TM gives V_Cu^{×} in Cu1 Ni4 Ti1 (space group F-43m, No. 216) (vs. pure elements, 24 atoms/cell) (remark: doubtful: it includes the strain energy of another functional's geometry) a formation energy E_f of 2.41 eV. r²SCAN+rVV10 gives B_Si in langasite-type Ba3Fe3Si2NbO14 (site fraction 1/4) (remark: not the ground state) a net μ_spin per cell of 29 μ_B and a maximum atom-resolved spin moment of 3.855 μ_B. DFT-LDA gives Ba2In5Ga3 (space group P-4m2) (remark: doubtful: it includes the strain energy of another functional's geometry) a formation energy from the elements of -0.43 eV/atom. r²SCAN+D3(BJ)-ATM predicts that Li substituting for Mg in MgO2 (space group Pa-3) (1 in 16) has a calculated widest DOS gap near the Fermi level EF of 4.498 eV and a calculated E_LUMO − E_HOMO of 0.000 eV. In the lab, MgO2 (Pa-3) shows an optical gap of 4.41 eV (nanostructure, UV-Vis absorption). PET-MAD-S 1.6 (machine-learned potential) predicts that W_Pt (next to 3 Pt and 3 Te) in Pt2 Te3 (space group C2/m, No. 12) (site fraction 1/12) (remark: doubtful: it includes the strain energy of another functional's geometry) has a ΔE_sub of 1.98 eV. TM gives the F2 O4 Pb2 Se1(110) surface (space group C2/c, No. 15) (d_slab = 8.7 Å) (remark: doubtful: it includes the strain energy of another functional's geometry) an E_surf of 0.34 J/m^2. MACE-MPA-0 (machine-learned potential) gives Hf1 N3 Nb1 Ti1 (space group P3m1, No. 156) a formation energy from the elements of -1.53 eV/atom. r2SCAN meta-GGA predicts that the Ag1 Cu6(110) surface (space group Immm, No. 71) (d_slab = 4.2 Å) has an E_surf of 1.39 J/m^2.